At the PBEsol level, ZnSnS₂ (C2/m, #12) shows a calculated band gap of 0.0 eV.
At the HSE03 level, MoNiGa (P6̄2m, #189) (fixed TaNiGa cell) shows a calculated band gap of 0.0 eV.
According to PBEsol, Ga₂AlN₂P (Imm2, #44) (remark: doubtful: the gap is so narrow that the bands may be crossed or inverted) has a calculated band gap of 0.1 eV.
According to HSE06, ordered HgMo₀.₅W₀.₅O₄ (C2, #5) has a calculated band gap of 3.5 eV.
At the HSE03 level, KClF (I4/mmm, #139) shows a calculated band gap of 4.3 eV.
According to PBEsol+DMFT, TaVSi2SbP (P4mm) has a calculated band gap of 0.0 eV.
At the HSE06 level, copper selenophosphate (P4̄3m, #215) ((001) plane strained biaxially by -1%) (remark: doubtful) shows a calculated band gap of 0.3 eV. Experiment gives unstrained Cu3PSe4 (Pmn21) a band gap of 1.35 eV (optical band gap).
According to PBEsol+D3(BJ), MgBeGe2P4 (I-4) (+1% biaxial strain in the (110) plane) has a calculated band gap of 1.0 eV.